{"formula": "InZr4N", "sg": "P2/m, no. 10", "case": "neutral Zr self-interstitial (Zr_i), 24-atom cell", "xc": "r2SCAN", "largest shift of a host atom [Å]": 1.117}
{"formula": "Pd3Ta", "sg": "P63/mmc, no. 194", "measured": "Pd3Ta (I4/mmm): volume = 15.01 Å³/atom (diffraction)", "xc": "vdW-DF3-opt2", "volume [Å³/atom]": 15.3}
{"formula": "PtPd3Si8", "sg": "C2/m, no. 12", "xc": "HSE06", "remark": "doubtful: the k-mesh, or the interpolation on it, may be too coarse", "density of states within about 0.4 eV of the Fermi level [states/eV per atom]": 0.263}
{"formula": "In5P4As", "sg": "R-3m", "case": "(11-20) surface, 7.7 Å film", "xc": "HISS", "remark": "doubtful", "work function [eV]": 5.03}